crystal	space group	case	functional	intraband plasma frequency [eV]	measured
ZrSiSb	P4/nmm	-	r²SCAN+rVV10, from the optical spectrum	4.36	-
barium copper zinc phosphide (BaCuZnP2)	No. 119	wavelength: 633, thickness: 10	PBEsol, from the optical spectrum	3.66	-
thorium rhodium silicide (ThRh2Si2)	No. 139	-	r²SCAN, from the optical spectrum	4.16	-
Na-Pd-Sn compound Na2PdSn3	No. 123	-	r²SCAN+rVV10, from the optical spectrum	5.96	-
B2 AuY	-	-	r²SCAN, from the optical spectrum	5.55	-
1T-TiSe2	-	-	r²SCAN, from the optical spectrum	1.95	plasma energy 0.992 eV (single crystal, in the basal plane, 300 K, Drude-Lorentz fit to infrared reflectance)
mercury oxide (Hg5O)	No. 164	-	r²SCAN+rVV10, from the optical spectrum	4.85	-
Nb2Pd	Fmmm	wavelength: 633, thickness: 10	PBEsol, from the optical spectrum	6.00	-
Nb3Pd	Pm-3n	-	r²SCAN, from the optical spectrum	3.01	-
hafnium cobalt silicide (HfCo2Si2)	No. 139	-	r²SCAN, from the optical spectrum	4.52	-
potassium fluoride (K3F2)	No. 164	-	r²SCAN+rVV10, from the optical spectrum	2.48	-
barium niobium oxide (Ba3Nb10O20)	No. 10	-	r²SCAN, from the optical spectrum	2.02	-
Ta2BSe2	No. 164	wavelength: 633, thickness: 10	PBE, from the optical spectrum	3.42	-
Li-Ba-Bi compound Li2BaBi2	No. 139	wavelength: 633, thickness: 10	PBE, from the optical spectrum	4.13	-
Ba-Cd-In-Pb compound BaCdIn2Pb	No. 107	-	r²SCAN, from the optical spectrum	3.43	-
bismuth titanium sulfide (Bi2Ti2S5)	No. 187	-	r²SCAN+D4, from the optical spectrum	3.97	-
potassium copper sulfide (K2Cu3S3)	No. 193	-	r²SCAN, from the optical spectrum	2.97	-
Ba-Tl-Pb compound BaTlPb	No. 156	wavelength: 800, thickness: 10	PBEsol, from the optical spectrum	3.35	-
vanadium cobalt boride (VCoB)	No. 62	wavelength: 450, thickness: 10	PBEsol, from the optical spectrum	3.46	-
ScNiGa5	P4/mmm	-	r²SCAN+rVV10, from the optical spectrum	5.74	-
Mg2PtCd	Fm-3m	-	r²SCAN, from the optical spectrum	7.79	-
Pt-Cu-In-Sn compound PtCuIn3Sn	No. 25	wavelength: 800, thickness: 10	PBEsol, from the optical spectrum	6.44	-
barium nickel aluminum silicide (Ba7NiAl6Si7)	No. 187	-	r²SCAN, from the optical spectrum	2.87	-
UB2C	No. 166	wavelength: 633, thickness: 10	r²SCAN, from the optical spectrum	1.83	-